[PBE] Zr2TiHfO8 (space group I-42m): theoretical minimum direct band gap = 3.549 eV
[HSE06@PBE] wurtzite GaP (space group P63mc), +1.5% biaxial strain in the (0001) plane: theoretical minimum direct band gap = 1.856 eV; vs measured: GaP (P63mc): band gap 2.19 eV (nanostructure, film, 10 K, photoluminescence excitation)
[HSE06] Ge2Si5 (space group Cm), under 1 GPa pressure: theoretical minimum direct band gap = 1.272 eV
[revPBE] LaTaO4 (lanthanum orthotantalate) (space group P-4m2), keeping the YTaO4 lattice: theoretical minimum direct band gap = 2.075 eV
[HSE06@PBE] CsRbPb2Br6 (space group P4/mmm), on the lattice of CsRbPb2I6: theoretical minimum direct band gap = 2.757 eV
[HSE06@PBE] ZrHfSiGeO8 (space group I-4m2): theoretical minimum direct band gap = 6.590 eV
[PBE] AlN (space group Fm-3m): theoretical minimum direct band gap = 5.337 eV; vs measured: AlN (F-43m): smallest direct gap 5.93 eV (film, spectroscopic ellipsometry)
[r²SCAN+rVV10] AlCl3 (aluminium trichloride) (space group C2/m), -1% (001) biaxial strain: theoretical minimum direct band gap = 5.843 eV
[PBE0@PBE] thortveitite-type magnesium diarsenate, -1.5% (010) biaxial strain: theoretical minimum direct band gap = 5.904 eV
[HSE06] HfSe2, sheet: theoretical minimum direct band gap = 2.241 eV
[optB88-vdW] CuGaBr4, sheet, +2% biaxial strain in its plane: theoretical minimum direct band gap = 0.447 eV
[r2SCAN] TiO2 (titanium(IV) oxide) (space group Pnma), under +0.75% shear between [100] and [010]: theoretical minimum direct band gap = 3.762 eV; vs measured: unstrained TiO2 (anatase, I41/amd): smallest direct gap 3.5 eV